Calculated properties

Crystal & Space group & Case & experimental value & Functional & Remark & Computed band gap [eV] \\
\hline
c-Na$_{3}$SbS$_{4}$ & - & - & - & revTPSS & - & 2.25 \\
SnTiO$_{2}$ & R$\bar{3}$m, #166 & - & - & DFT-r2SCAN & - & 0.00 \\
Cr2HfZrN4 & Cmmm & -4.5% biaxial strain in the (001) plane & - & DFT-PBE & - & 0.00 \\
HfTi$_{2}$VO$_{8}$ & Pmmm, #47 & +5.4% shear, axes [010] and [001] & - & DFT-PBE & - & 0.00 \\
LiNbO3-type MgSiO$_{3}$ & - & +1.5% uniaxial deformation along [0001] & unstrained MgSiO3 (enstatite, Pbca): band gap 8.8 eV (300 K, normal-incidence specular reflectance) & HSE06@PBE & - & 6.78 \\
WMoO6 & Imma & at 4 GPa & - & optB88-vdW & doubtful: the gap is so narrow that the bands may be crossed or inverted & 0.11 \\
CrFeSb$_{2}$ & P$\bar{3}$m1, #164 & - & - & DFT-r2SCAN & - & 0.00 \\
AlN & P6$_{3}$/mmc, #194 & - & AlN (hexagonal): band gap 6.2 eV (300 K, direct) & DFT-PBEsol & - & 4.90 \\
ordered W$_{0.5}$Mo$_{0.5}$N & Pmm2, #25 & +3% shear, axes [001] and [100] & - & DFT (LDA) & - & 0.00 \\
Ge$_{4}$N$_{4}$OS & Cm, #8 & -3% equibiaxial strain in (001) & - & HSE06@PBE & - & 4.26 \\
MgS & P3m1, #156 & - & - & HSE06@PBE & - & 4.36 \\
CsRbPdHgI$_{6}$ & I$\bar{4}$m2, #119 & - & - & DFT-HSE06 & - & 1.89 \\
ScOBiS$_{2}$ & P4/nmm, #129 & - & - & PBE+D3(BJ) & doubtful: the k-points may have missed a band edge, or a crossing of bands & 0.82 \\
Sn$_{3}$N$_{4}$ & P6$_{3}$/m, #176 & P = 20 GPa & Sn3N4 (γ, spinel, Fd-3m) at ambient pressure: band gap 1.6 eV (direct, approximate) & HSE06@PBE & - & 2.02 \\
ordered In$_{0.5}$Ga$_{0.5}$Sb & Cm, #8 & ordered Cm structure & In0.5Ga0.5Sb (alloy, F-43m): band gap 0.43 eV & AM05 & - & 0.00 \\
t-HfO$_{2}$ & - & - & HfO2 (phase not stated): band gap 5.93 eV & DFT-PBEsol & - & 4.50 \\
InAlP2 & Cm & - & Al0.5In0.5P (alloy, F-43m): smallest direct gap 2.69 eV (film, 5 K) & DFT-PBE & - & 1.56 \\
MoVS2Se2 & P3m1 & +1.2% biaxial strain in the (0001) plane & - & DFT (LDA) & - & 0.00 \\
KFeTe2 & C2/c & -1.5% biaxial strain in the (010) plane & - & DFT-HSE06 & - & 1.20 \\
K2Te & Fm-3m & - & - & WC & - & 2.36 \\
In$_{5}$GaP$_{6}$ & P31m, #157 & - & - & HSE06@PBE & - & 1.24 \\
ZrO$_{2}$ & I4$_{1}$/amd, #141 & using the TiO$_{2}$ cell parameters & unstrained ZrO2 (phase not stated): band gap 5.8 eV (indirect) & DFT-PBEsol & - & 3.82 \\
PbSnI$_{6}$ & R3, #146 & - & - & GW (G0W0 from PBE) & - & 1.67 \\
InS & P6$_{3}$/mmc, #194 & - & InS (orthorhombic, Pnnm): band gap 2.11 eV (single crystal, 10 K, optical absorption) & DFT-HSE06 & - & 1.47 \\
Cr$_{4}$ZnSnC$_{2}$ & P$\bar{6}$m2, #187 & - & - & DFT-PBE & - & 0.00 \\
WMoS$_{2}$Se$_{2}$ & P$\bar{6}$m2, #187 & -4.5% equibiaxial strain in (0001) & WMoS2Se2 (alloy, P63/mmc): optical gap 1.74 eV (nanostructure, UV-Vis absorbance) & HSE06@PBE & - & 1.25 \\
HfZr$_{5}$Ti$_{4}$Si$_{6}$ & Amm2, #38 & +2% equibiaxial strain in (001) & - & revPBE & - & 0.00 \\
CsPbI$_{2}$Br & P4/mmm, #123 & P = 2 GPa & - & HSE06@PBE & - & 1.20 \\
zinc-blende GeC & F-43m & -2.25% biaxial strain in the (110) plane & - & WC & - & 1.28 \\
Mg$_{3}$Sb$_{2}$ & P$\bar{3}$m1, #164 & - & band gap 0.82 eV (hexagonal) & PW91 & doubtful: the gap is so narrow that the bands may be crossed or inverted & 0.08 \\
Y$_{2}$Sc$_{4}$InN$_{7}$ & R3m, #160 & - & - & DFT-PBEsol & - & 0.26 \\
MgTi$_{2}$O$_{4}$ & Fd$\bar{3}$m, #227 & -1.6% equibiaxial strain in (001) & - & GFN1-xTB (tight binding) & - & 0.00 \\